We ran r2SCAN+rVV10 on IrBa2SbN [P4/mmm] and found that its zz component of the Ba electric-field-gradient tensor in its principal axis system is 12.6 ×10²¹ V/m², its Ba-site field-gradient asymmetry parameter is 0.26, its absolute value of the nuclear quadrupole coupling constant of barium is 71.9 MHz, its highest pure quadrupole resonance frequency of barium is 36.3 MHz, its zz component of the Sb electric-field-gradient tensor in its principal axis system is 45.2 ×10²¹ V/m² and its Sb-site field-gradient asymmetry parameter is 0.00.
We ran r²SCAN on In2S3 [Fddd] and found that its B0 is 51 GPa. When In2S3 (I41/amd) is measured, the bulk modulus is 63 GPa (powder, high-pressure X-ray diffraction).
We ran r²SCAN on PtPdCaGe2 [P4/nmm] and found that its worst-axis ρ0λ is 38.6 ×10⁻¹⁶ Ω m².
We ran r²SCAN on Ru2VHf [Fm-3m] and found that its net magnetization is 0.00 μ_B/atom.
We ran r²SCAN on ZnNiZr2 [P4/mmm] and found that its perceptual lightness L* is 76, its colour parameter a* is 0.00, its b* coordinate in CIELAB colour space is 4 and its CIE 1976 a,b chroma is 4.
We ran r²SCAN on SnGaAg2Ba [P4/nmm] and found that its bandwidth of hyperbolic dispersion is 0.18 eV and its average interband dielectric loss factor ε″ over the 800–2500 nm band is 35.
We ran r²SCAN on TiNbPt2 [P4/mmm] and found that its site-averaged Ti spin moment (incl. induced contributions) is 0.71 μ_B.
We ran r²SCAN on SnPbBa [P3m1] and found that its theoretical Eg^dir is 0.20 eV and its theoretical band gap with SOC is 0.00 eV.